- Yb3K6P5S20 (C2/c): r²SCAN+D3 volume 28 Å³ per atom
- lanthanum vanadium oxide (LaVO4) (P2_1/c): r²SCAN volume 14 Å³ per atom; vs measured: volume 13.91 Å³/atom (diffraction)
- cyanospinel K2HgC4N4: r²SCAN0 volume 24 Å³ per atom; vs measured: volume 23.61 Å³/atom (diffraction)
- D023 Al3Hf: r²SCAN0 volume 17 Å³ per atom